When the (001) surface of Na2CdSnS4 [I-42m] (16.4 Å film) is calculated with PBE+D3(BJ) (remark: doubtful: it includes the strain energy of another functional's geometry), the surface energy σ is 0.91 J m-2. We ran DFT (LDA) on wurtzite SiGe [#186] and found that its computed minimum direct energy gap is 0.356 eV. We ran MACE-MPA-0 (machine-learned potential) on the MgCdSSe(11-20) surface [#156] (t_film = 8.3 Å) and found that its surface energy σ is 0.35 J m-2. We ran DFT-r2SCAN on a Ge dopant on a Ga site (GeGa) in CuGaS2 [#31] (x_Ge = 12.5%) (remark: doubtful) and found that its electronic density of states near the Fermi level (within about 0.4 eV) is 0.138 states/eV per atom. When InGa2AlP4 [Amm2] is calculated with DFT-PBEsol, the cell volume per atom is 21.4 Å3/atom. We ran DFT-PBEsol on WPdGe [#189] and found that its electronic density of states near the Fermi level (within about 0.4 eV) is 0.670 states/eV per atom. When LiNbO3-type MnSnO3 is calculated with DFT-PBEsol (remark: not the ground state), the net magnetic moment μ is 0.99 Bohr magnetons per atom. When CrTi2ZrN4 [P1] is calculated with DFT-PBEsol, the cell parameter a is 3.038 Å, the b lattice parameter is 5.147 Å and the cell parameter along the c axis is 5.281 Å. We ran DFT (LDA) on the RbBr(110) surface [#221] (t_film = 22.4 Å) and found that its surface energy σ is 0.24 J m-2. We ran rigid-ion Morse (force field) on Al2O3 [Pbcn] and found that its cell volume per atom is 8.2 Å3/atom. In experiments on Al2O3 (R-3c), the volume is 8.47 Å³/atom (diffraction). We ran HSE06@PBE on a sheet of GaSe [#12] (3-layer) and found that its computed minimum direct energy gap is 2.420 eV. In experiments on bulk GaSe (2H epsilon layered hexagonal, P-6m2), the smallest direct gap is 2.02 eV (300 K, optical absorption). When Ca2SeO [#123] is calculated with DFT (LDA) (remark: doubtful: the cell and its end members may not have kept one structure), the ΔH_mix relative to CaSe (Fm-3m) and CaO (Fm-3m) is 436.1 meV per atom. We ran PET-OMat-S (machine-learned potential) on RuFe2 [#69] and found that its ΔHf is 0.17 eV atom⁻¹. When NbTa3Se8 [#12] is calculated with DFT-PBEsol, the electronic density of states near the Fermi level (within about 0.4 eV) is 0.606 states/eV per atom. We ran DFT-PBEsol on a neutral Sn interstitial in SrSnP [P4/nmm] (24-atom cell, from the pure elements) and found that its defect formation energy is 1.54 eV. When the FeB-type TiSi(100) surface (t_film = 16.3 Å) is calculated with PET-OMat-S (machine-learned potential), the surface energy σ is 2.27 J m-2. We ran DFT-PBE on the AuCuSn2(11-20) surface [#187] (t_film = 4.3 Å) (remark: doubtful) and found that its electronic density of states near the Fermi level (within about 0.2 eV) is 0.385 states/eV per atom. When the Fe2GeSi(100) surface [#4] (t_film = 4.6 Å) is calculated with DFT-r2SCAN, the electronic density of states near the Fermi level (within about 0.2 eV) is 0.600 states/eV per atom, the spin polarisation near the Fermi level is -31.18 % and the largest on-site spin moment is 2.536 μ_B. When the Fe2CoAg(110) surface [#47] (t_film = 6.4 Å) is calculated with DFT-PBE, the work function φ is 4.69 eV. We ran DFT-r2SCAN on TiAlSi [#43] and found that its cell parameter a is 4.928 Å, its b lattice parameter is 8.852 Å, its cell parameter along the c axis is 8.364 Å, its density ρ is 3.748 g cm⁻³, its avg. NN distance rNN is 2.619 Å and its average distance between Al and its 10 nearest neighbours is 2.744 Å. We ran MACE-MPA-0 (machine-learned potential) on Si4GeC3 [P-43m] and found that its cell volume per atom is 12.8 Å3/atom. When the Ga4PAs3(11-20) surface [#160] (t_film = 6.0 Å) is calculated with SevenNet-l3i5 (machine-learned potential), the surface energy σ is 0.62 J m-2. When CuAlTe2 [#122] is calculated with DFT-PBEsol, the computed largest spacing between adjacent energy levels near the Fermi level is 1.142 eV and the computed electronic gap between occupied and empty levels is 1.142 eV. Experiment gives CuAlTe2 (I-42d) a band gap of 2.06 eV. When a Co dopant on an Ir site (CoIr) in Ru5Ir [#155] (substituted fraction x = 1/4) is calculated with DFT (LDA), the electronic density of states near the Fermi level (within about 0.4 eV) is 0.878 states/eV per atom. We ran DFT-PBEsol on the La4N2Se3(100) surface [#58] (t_film = 7.2 Å) (remark: doubtful: it includes the strain energy of another functional's geometry) and found that its surface energy σ is 0.74 J m-2. We ran EAM (force field) on CoCu [#166] and found that its bulk elastic modulus is 140 GPa. We ran DFT-PBE on Ga2NP [R3m] and found that its cell volume per atom is 16.2 Å3/atom. When Y4Ga3AlN8 [#6] is calculated with PET-MAD-S 1.6+D3(BJ) (machine-learned potential), the ΔHf is -1.21 eV atom⁻¹. When the Hf5C2N3(100) surface [#166] (t_film = 11.1 Å) is calculated with DFT-PBEsol, the electronic density of states near the Fermi level (within about 0.2 eV) is 0.320 states/eV per atom. When a neutral O-site vacancy (VO) (next to 2 Ta) in Pb2AlTaO6 [#123] (30 atoms per supercell) is calculated with DFT-PBE, the average outward movement of the atoms coordinating the defect site is 0.037 Å and the maximum atomic displacement in the host lattice is 0.111 Å. We ran DFT-PBE on IrCuAl4 [#97] and found that its cell parameter a is 6.076 Å and its cell parameter along the c axis is 5.009 Å. When Ti5MoN6 [#12] is calculated with DFT-r2SCAN, the cell volume per atom is 9.6 Å3/atom.